Calculated properties

According to DD-r2SCANH, CsYMnCl$_6$ (space group P$\bar{3}$1m, no. 162) has a largest spin moment on one atom of 4.641 μB.
At the DFT-LDA level, rubidium manganese trichloride (space group P4/mbm, no. 127) (moments aligned ↑↑↓) shows a largest spin moment on one atom of 4.495 μB and an energy relative to the parallel start of -53.67 meV per Mn atom. In the lab, RbMnCl3 (phase not stated) shows an ordered moment of 3.9 μB (for Mn, 4.2 K, from (100)+(003)+(101) magnetic lines, neutron diffraction).
According to HSE, SrRhPdO6 (space group P312) has a largest spin moment on one atom of 1.352 μB.
At the r²SCAN level, Cu$_2$VGaO$_4$ (space group P$\bar{6}$m2, no. 187) shows a largest spin moment on one atom of 1.627 μB.
According to r²SCAN, CuMnO2 (space group P-1) (+1% uniaxial strain along [100], other dimensions held) has a largest spin moment on one atom of 3.711 μB, an energy relative to the unstrained cell of 0.730 meV/atom and a uniaxial stress, positive in tension of 2.554 GPa. Measurements on unstrained CuMnO2 (triclinic, magnetically ordered, P-1) find an ordered moment of 3.05 μB (powder, for Mn, earlier neutron diffraction).
According to r²SCAN, Cs$_2$KCrBrCl$_5$ (space group I4mm, no. 107) has a largest spin moment on one atom of 2.948 μB.
According to HSE, MgCu2ZnO4 (space group C2) has a largest spin moment on one atom of 0.755 μB.
According to r2SCAN+D3(BJ)+SOC, C$_{10}$H$_{24}$Cu$_2$N$_4$O$_8$ (space group P$\bar{1}$, no. 2) (pressurized to 8 GPa) (remark: not the ground state) has a largest spin moment on one atom of 0.616 μB and a largest orbital moment on one atom, in size of 0.042 μB.
At the GGA-PBEsol level, UWB$_4$ (space group Cmmm, no. 65) (+3% equibiaxial strain in (001), other strain components zero) (remark: doubtful) shows a largest spin moment on one atom of 0.841 μB.
At the GGA-PBEsol level, Sm6O6TeS2 (space group P-31m) shows a largest spin moment on one atom of 5.077 μB.
At the LDA+U level, Cs2FeBrF6 (space group I4/mmm) (spins alternating (001) planes) shows a largest spin moment on one atom of 4.199 μB and an energy relative to the ferromagnetic start of -1.66 meV per Fe atom.
At the PBEsol+U level, CrAlF$_6$ (space group P4/mmm, no. 123) (moments aligned ↑↑↓) shows a largest spin moment on one atom of 2.925 μB.